* rhombohedral Bi1 Li2 O6 Sb1 in R3, rhombohedral: vdW-DF-cx shear modulus (Hill average) 34.15 GPa, Young's modulus (Hill average) 88.53 GPa, highest zone-centre vibration of the computed cell 572.5 cm⁻¹, energy of mixing from LiBiO3 and LiSbO3 in the R-3 structure 2.173 meV/atom, Poisson's ratio (Hill average) 0.296, longitudinal speed of sound in a polycrystal 4.444 km/s
* trigonal Mg1 Se2 Zn1 in P3m1, trigonal: PET-OMAD-S (machine-learned potential) shear modulus (Hill average) 17.77 GPa, Young's modulus (Hill average) 47.98 GPa, elastic constant C11 78.66 GPa, elastic constant C12 43.48 GPa, elastic constant C13 35.55 GPa, elastic constant C33 92.53 GPa
* tetragonal Al2 Co1 Ni1 in P4/mmm, tetragonal: PET-OMat-S (machine-learned potential) shear modulus (Hill average) 66.88 GPa, Young's modulus (Hill average) 176.5 GPa, energy of mixing from CoAl and NiAl in the Pm-3m structure 16.55 meV/atom, Poisson's ratio (Hill average) 0.319, longitudinal speed of sound in a polycrystal 6.472 km/s, transverse speed of sound in a polycrystal 3.335 km/s
* tetragonal Fe1 Mn1 V2 in P4/mmm, tetragonal: MACE-MPA-0 (machine-learned potential) shear modulus (Hill average) 95.23 GPa, Young's modulus (Hill average) 248.3 GPa, elastic constant C11 345.6 GPa, elastic constant C12 139.0 GPa, elastic constant C13 143.2 GPa, elastic constant C33 354.5 GPa
* Bi2ScSbS3Te3 in Cm: PET-OMat-S+D3(BJ) (machine-learned potential) shear modulus (Hill average) 18.31 GPa, Young's modulus (Hill average) 45.21 GPa, highest zone-centre vibration of the computed cell 257.0 cm⁻¹, energy of mixing from Bi2Sb2S3Te3 and Bi2Sc2S3Te3 in the Cm structure -18.38 meV/atom
* cubic Cd1 In4 O8 Zn1 in F-43m, cubic: MACE-MPA-0 (machine-learned potential) shear modulus (Hill average) 49.42 GPa, Young's modulus (Hill average) 131.6 GPa, highest zone-centre vibration of the computed cell 596.1 cm⁻¹, energy of mixing from ZnIn2O4 and CdIn2O4 in the Fd-3m structure 7.820 meV/atom, Poisson's ratio (Hill average) 0.332, longitudinal speed of sound in a polycrystal 5.476 km/s
* Ga3AlN4 in C2/m: GGA-PBE shear modulus (Hill average) 150.1 GPa, Young's modulus (Hill average) 367.0 GPa, Poisson's ratio (Hill average) 0.223, longitudinal speed of sound in a polycrystal 8.076 km/s, transverse speed of sound in a polycrystal 4.823 km/s, elastic Debye temperature 753.0 K
* orthorhombic B2 Co1 Ni3 in Fmm2, orthorhombic: PET-OMat-S (machine-learned potential) shear modulus (Hill average) 100.9 GPa, Young's modulus (Hill average) 267.6 GPa
* trigonal As2 In6 P3 Sb1 in P31m, trigonal: r2SCAN+rVV10 shear modulus (Hill average) 29.08 GPa, Young's modulus (Hill average) 75.38 GPa, highest zone-centre vibration of the computed cell 315.2 cm⁻¹, energy of mixing from In2AsP and In2SbP in the P3m1 structure -0.725 meV/atom, Poisson's ratio (Hill average) 0.296, Vickers hardness (empirical estimate) 4.391 GPa
* orthorhombic Mo1 N2 Ti3 in Imm2, orthorhombic: SevenNet-l3i5 (machine-learned potential) shear modulus (Hill average) 87.96 GPa, Young's modulus (Hill average) 230.6 GPa, Poisson's ratio (Hill average) 0.311, longitudinal speed of sound in a polycrystal 7.325 km/s, transverse speed of sound in a polycrystal 3.839 km/s, elastic Debye temperature 552.2 K
* CsRbSnI6 in F-43m: MACE-MPA-0 (machine-learned potential) shear modulus (Hill average) 3.41 GPa, Young's modulus (Hill average) 9.12 GPa, highest zone-centre vibration of the computed cell 148.3 cm⁻¹, Poisson's ratio (Hill average) 0.338
* SnGeO2 in P4mm: rVV10 shear modulus (Hill average) 20.13 GPa, Young's modulus (Hill average) 52.19 GPa, energy of mixing from SnO and GeO in the P4/nmm structure 13.50 meV/atom, Poisson's ratio (Hill average) 0.296
* orthorhombic Mo1 Si8 W3 in Immm, orthorhombic: PET-MAD-S 1.6 (machine-learned potential) shear modulus (Hill average) 175.2 GPa, Young's modulus (Hill average) 406.9 GPa
* hexagonal P2 W1 in P-6m2, hexagonal: GGA-PBE shear modulus (Hill average) 82.12 GPa, Young's modulus (Hill average) 208.0 GPa, Poisson's ratio (Hill average) 0.266, longitudinal speed of sound in a polycrystal 5.625 km/s, transverse speed of sound in a polycrystal 3.174 km/s, elastic Debye temperature 411.3 K [observed: P2 W1 (orthorhombic Cmc2_1, Cmc21): Debye temperature 564 K (single crystal, calorimetric, heat capacity)]
* monoclinic Cd6 S5 Se1 in Cm, monoclinic: PET-OMAD-S+D3(BJ) (machine-learned potential) shear modulus (Hill average) 14.82 GPa, Young's modulus (Hill average) 41.25 GPa, highest zone-centre vibration of the computed cell 301.7 cm⁻¹, energy of mixing from CdSe and CdS in the F-43m structure 1.913 meV/atom, Poisson's ratio (Hill average) 0.391, longitudinal speed of sound in a polycrystal 4.013 km/s
* monoclinic C1 Ge1 Si14 in Pm, monoclinic: GFN1-xTB (tight binding) shear modulus (Hill average) 27.74 GPa, Young's modulus (Hill average) 75.32 GPa, highest zone-centre vibration of the computed cell 535.3 cm⁻¹, energy of mixing from CSi7 and GeSi7 in the Pm structure 3.692 meV/atom, Poisson's ratio (Hill average) 0.358, Vickers hardness (empirical estimate) 4.188 GPa
* KRbAgAlF6 in F-43m: PET-MAD-S 1.6 (machine-learned potential) shear modulus (Hill average) 19.20 GPa, Young's modulus (Hill average) 51.76 GPa, highest zone-centre vibration of the computed cell 566.2 cm⁻¹, Poisson's ratio (Hill average) 0.348, longitudinal speed of sound in a polycrystal 4.450 km/s, transverse speed of sound in a polycrystal 2.149 km/s
* monoclinic Ge1 N8 Si2 Sn3 in Pm, monoclinic: PET-OMat-S (machine-learned potential) shear modulus (Hill average) 51.24 GPa, Young's modulus (Hill average) 136.3 GPa
* Co2Ag2Si3Ge in Pm: PET-OMat-S (machine-learned potential) shear modulus (Hill average) 39.83 GPa, Young's modulus (Hill average) 106.7 GPa, highest zone-centre vibration of the computed cell 361.3 cm⁻¹
* trigonal C1 Nb1 Ti1 in P3m1, trigonal: PET-MAD-S 1.6 (machine-learned potential) (remark: doubtful: the cell is unstable against strain in DFT) shear modulus (Hill average) 43.19 GPa, Young's modulus (Hill average) 119.2 GPa, elastic constant C11 317.0 GPa, elastic constant C12 84.00 GPa, elastic constant C13 93.89 GPa, elastic constant C33 313.8 GPa
* cubic Hg4 Se1 Te3 in P-43m, cubic: PET-OMat-S+D3(BJ) (machine-learned potential) shear modulus (Hill average) 12.91 GPa, Young's modulus (Hill average) 34.92 GPa, highest zone-centre vibration of the computed cell 148.1 cm⁻¹, energy of mixing from HgSe and HgTe in the F-43m structure 4.546 meV/atom, Poisson's ratio (Hill average) 0.352, longitudinal speed of sound in a polycrystal 2.700 km/s
* Ti2PdAu in Pmm2: MACE-MPA-0 (machine-learned potential) shear modulus (Hill average) 33.35 GPa, Young's modulus (Hill average) 93.16 GPa
* cubic Ca1 S1 Se3 Sn3 in Pm-3m, cubic: GGA-PBEsol shear modulus (Hill average) 29.61 GPa, Young's modulus (Hill average) 75.61 GPa, elastic constant C11 139.6 GPa, elastic constant C12 14.83 GPa, elastic constant C44 17.05 GPa, highest zone-centre vibration of the computed cell 188.1 cm⁻¹
* ZrTiCl8 in P2: PBE+D3(BJ) shear modulus (Hill average) 6.84 GPa, Young's modulus (Hill average) 17.35 GPa, highest zone-centre vibration of the computed cell 439.4 cm⁻¹, energy of mixing from TiCl4 and ZrCl4 in the P2/c structure 1.872 meV/atom
* tetragonal Ag1 Na1 O8 Re2 in I-4, tetragonal: SevenNet-0 (machine-learned potential) shear modulus (Hill average) 8.61 GPa, Young's modulus (Hill average) 23.45 GPa, highest zone-centre vibration of the computed cell 926.3 cm⁻¹, energy of mixing from AgReO4 and NaReO4 in the I41/a structure -3.488 meV/atom, Poisson's ratio (Hill average) 0.363, longitudinal speed of sound in a polycrystal 2.612 km/s
* TaNbCN in P3m1: MACE-MPA-0 (machine-learned potential) shear modulus (Hill average) 107.2 GPa, Young's modulus (Hill average) 286.2 GPa, elastic constant C11 481.1 GPa, elastic constant C12 205.7 GPa, elastic constant C13 162.0 GPa, elastic constant C33 571.7 GPa
* trigonal As1 Ga1 In2 Sb2 in P3m1, trigonal: PET-OMat-S (machine-learned potential) shear modulus (Hill average) 21.44 GPa, Young's modulus (Hill average) 54.79 GPa, elastic constant C11 73.20 GPa, elastic constant C12 27.12 GPa, elastic constant C13 22.07 GPa, elastic constant C33 80.67 GPa
* orthorhombic Fe3 Ni5 in Amm2, orthorhombic: PET-OMat-S (machine-learned potential) shear modulus (Hill average) 103.2 GPa, Young's modulus (Hill average) 270.9 GPa, highest zone-centre vibration of the computed cell 297.7 cm⁻¹
* rhombohedral Cd1 Hg1 S1 Te1 in R3m, rhombohedral: PET-OMat-S (machine-learned potential) shear modulus (Hill average) 10.29 GPa, Young's modulus (Hill average) 28.32 GPa, elastic constant C11 56.83 GPa, elastic constant C12 27.49 GPa, elastic constant C13 25.76 GPa, elastic constant C33 70.13 GPa
* monoclinic La1 Na1 O6 Ti1 Zr1 in P2/m, monoclinic: GGA-PBE shear modulus (Hill average) 94.35 GPa, Young's modulus (Hill average) 235.5 GPa, highest zone-centre vibration of the computed cell 765.1 cm⁻¹
* tetragonal Cd2 S1 Se1 in P-4m2, tetragonal: r2SCAN+D3(BJ) shear modulus (Hill average) 15.64 GPa, Young's modulus (Hill average) 43.09 GPa, Poisson's ratio (Hill average) 0.378, longitudinal speed of sound in a polycrystal 3.894 km/s, transverse speed of sound in a polycrystal 1.727 km/s, elastic Debye temperature 194.4 K
* monoclinic C4 Hf2 Mo1 Ti1 in C2/m, monoclinic: PET-OMat-S (machine-learned potential) shear modulus (Hill average) 180.4 GPa, Young's modulus (Hill average) 439.8 GPa, Poisson's ratio (Hill average) 0.219, longitudinal speed of sound in a polycrystal 7.056 km/s, transverse speed of sound in a polycrystal 4.232 km/s, elastic Debye temperature 620.9 K